Computed values

crystal; space group; system; experimental value; method; average volume per atom [Å³/atom]
Pb2SnHgTe4; I4/mmm; -; -; MACE-MPA-0 (machine-learned potential); 33
Li3AuF4; I4/mmm, tetragonal; -; -; PBE; 12
AlIn3NSb3; R3m, rhombohedral; under biaxial strain of +2.4% in the (0001) plane; -; PBEsol; 28
WTi3Se5Te3; P3m1, trigonal; at 0.5 GPa; -; rVV10; 24
MgZnO2; Cmmm, orthorhombic; under biaxial strain of +1.6% in the (001) plane; -; rigid-ion Morse (force field); 13
Zr2HfO6; I4/mmm, tetragonal; at 6 GPa; -; PBEsol; 11
MgCd3MnO6; R-3c, rhombohedral; -; -; PBE+U; 13
Nb3V2N5; I4/mmm, tetragonal; -; -; PET-OMat-S (machine-learned potential); 10
Ti3ZrO8; Pm, monoclinic; -; -; rigid-ion Morse (force field); 18
Gd2SiWO8; I-4, tetragonal; at 2 GPa; -; SevenNet-0+D3(BJ) (machine-learned potential); 12
cubic BaTiO3; Pm-3m; at 4 GPa; BaTiO3 (Pm-3m) at ambient pressure: volume 12.87 Å³/atom (diffraction); PBE; 13
BaInAs; P3m1, trigonal; -; -; SevenNet-0+D3(BJ) (machine-learned potential); 32
Ca2CuO2Cl2; I4/mmm, tetragonal; under biaxial strain of +1.2% in the (001) plane; unstrained Ca2CuO2Cl2 (I4/mmm): volume 15.99 Å³/atom (diffraction); PBEsol; 16
InAlN2; P3m1; +0.5% uniaxial strain along [0001]; -; SevenNet-l3i5 (machine-learned potential); 13
TaMo; Cmmm, orthorhombic; -; -; PET-OMat-S (machine-learned potential); 17
Ba3ZrSn2O9; P4/mmm, tetragonal; -; -; PBEsol; 14
CsK3Cl4; Pm-3m, cubic; -; -; CHGNet 0.3.0 (machine-learned potential); 35
Sn3Si5; R3m, rhombohedral; under biaxial strain of -1% in the (0001) plane; -; PBE; 26
CuGaF4; R-3m, rhombohedral; -; -; PBE; 11
In4P2AsSb; P-4m2, tetragonal; at 4 GPa; -; GFN1-xTB (tight binding); 27
Mg2Sc2AlGaO8; Pm, monoclinic; -; -; MACE-MPA-0 (machine-learned potential); 11
Ag2CuIn; Pmn2_1, orthorhombic; -; -; r²SCAN; 17
HfZr; Cmmm, orthorhombic; at 4.5 GPa; -; PBE; 22
Ni3CuAl4; R-3m, rhombohedral; under biaxial strain of +1% in the (0001) plane; -; SevenNet-l3i5 (machine-learned potential); 12